Computed values

Ti2AlC MAX phase(11-20) slab, 4.6 Å thick; optB88-vdW; WF: 3.5 eV
monoclinic SrCaNi4As4(010) slab (space group C2/m), 6.1 Å thick; WC; WF: 3.6 eV
1T-TaS2, atomically thin sheet, layer count 2; PBE+D3(BJ); WF: 5.1 eV; vs measured: TaS2 (P-3m1): work function = 5.2 eV
Na2CuInP2, film, in (001) orientation,, approx. thickness 7 Å, K instead of the outermost Na; LDA (remark: doubtful); WF: 0.6 eV
tetragonal NbW2(001) slab (space group I4/mmm), 4.8 Å thick; PBE; WF: 3.9 eV
La2C2IBr (space group Cm), sheet, 2 layers; PBE+D3(BJ) (remark: doubtful); WF: 4.6 eV
CeHfN2, film, in (110) orientation,, around 7 Å thick, {100} surface in the parent cubic setting; PBEsol; WF: 1.9 eV
MnTe2, film, in (001) orientation,, approx. thickness 8 Å, Cr instead of the outermost Mn; PBE; WF: 4.9 eV
InLiO (space group P4/mmm), (110) surface, 8.3 Å film; PBE; WF: 4.0 eV
WP2 (space group Cmc21), (010) surface, 11.1 Å film; PW91; WF: 5.0 eV
CeAuSb2 (space group P4/nmm), (100) surface, 4.4 Å film; PBEsol; WF: 4.1 eV
hexagonal ScCu2N2Cl(11-20) slab (space group P-6m2), 4.8 Å thick; PBEsol; WF: 4.7 eV
orthorhombic MoP2(010) slab (space group Cmc21), 5.6 Å thick; PBE; WF: 5.0 eV
In, film, in (0001) orientation,, approx. thickness 8 Å, Al instead of the outermost In; PBEsol; WF: 4.4 eV
PdNiSi2 (space group P21), (100) surface, 13.4 Å film; PBEsol; WF: 4.9 eV
CrFe2, film, in (10-10) orientation,, parent-cubic {211} orientation, thickness of about 10 Å, with replacement of the outermost iron by manganese; r2SCAN (remark: doubtful); WF: 4.1 eV
orthorhombic MnCoPdNi(110) slab (space group Pmm2), 6.4 Å thick; PBEsol; WF: 4.9 eV
GeSc2Te4, Pb substitutional on Sc (Pb_Sc) in a sheet, 1 out of 8; PBEsol (remark: doubtful); WF: 5.4 eV
α-Sr2VO4(001) slab, 18.8 Å thick; r2SCAN (remark: doubtful); WF: 2.0 eV
hexagonal MoPb2(0001) slab (space group P6222), 12.6 Å thick; PBE; WF: 4.2 eV
rutile VO2 (space group P42/mnm), (100) surface, 9.1 Å film; PBEsol; WF: 5.8 eV; vs measured: VO2 (P21/c): work function = 4.81 eV
WC, film, in (11-20) orientation,, approx. thickness 9 Å, P instead of the outermost C; PBE; WF: 5.0 eV
orthorhombic TiSiGe(100) slab (space group Fdd2), 6.1 Å thick; r2SCAN; WF: 4.0 eV
TaMoN2, film, in (10-10) orientation,, approx. thickness 7 Å, P instead of the outermost N; PBEsol; WF: 5.0 eV